DFT results

* TiO$_{2}$ (P3$_{1}$21, No. 152): GGA-PBEsol calculated smallest direct gap 3.473 eV [lab value: TiO2 (anatase, I41/amd): smallest direct gap = 3.98 eV (experiment quoted from earlier work)]
* LaScBr4Cl2 (Pm), +1.5% uniaxial strain along [001], other dimensions held: SCAN mean electron mass 1.97 electron masses
* CoPd (P-6m2), -0.75% uniaxial strain along [0001]: EAM (force field) volume 13.1 Å³ per atom
* SnGe$_{2}$SiO$_{8}$ (C2/m, No. 12): MACE-MPA-0 (machine-learned potential) lowest optical phonon at the zone centre (negative if imaginary) 149.1 cm⁻¹